Computed values

- Sr3Bi2S4Te2 (R-3m): SevenNet-l3i5+D3(BJ) (machine-learned potential) (remark: without LO-TO splitting) highest Γ-point phonon frequency 253 cm^-1
- LiFeO2 (I4_1/amd): r²SCAN (remark: doubtful: it includes the strain energy of another functional's geometry) heat of formation -1.8 eV per atom [observed: LiFeO2 (alloy, Fm-3m): formation enthalpy = -750.7 kJ/mol (solution calorimetry)]
- CoCu3 (Pm-3m): HSE heat of formation 0.0 eV per atom
- NbNiSi3 (Cmmm): GGA-PBEsol mean atomic volume 14 Å³ per atom
- NbWCo9Cu (R3m): GGA-PBEsol v_t (polycrystal) 3.185 km s⁻¹, Debye temperature Θ_D from the average sound velocity 473.5 K
- ordered CdSe0.125Te0.875 (Pmm2): MACE-MPA-0 (machine-learned potential) softest optical mode frequency at q = 0 (negative if unstable) 25.67 cm^-1
- Sn2N3O10 (Cm): r²SCAN crystallographic density D_x 3.541 g/cm³, mean distance to the closest neighbouring atom 1.402 angstrom, lattice parameter along the a axis 5.999 angstrom, b lattice parameter 15.16 angstrom, cell parameter along the c axis 4.785 angstrom, lattice parameter β (conventional cell) 108.8 degrees
- In3GaPAs3 (Cm), +2% biaxial strain in the (001) plane: BEEF-vdW E_strain 5.804 meV atom⁻¹, mean in-plane stress σ_∥ (positive = tensile) 1.683 GPa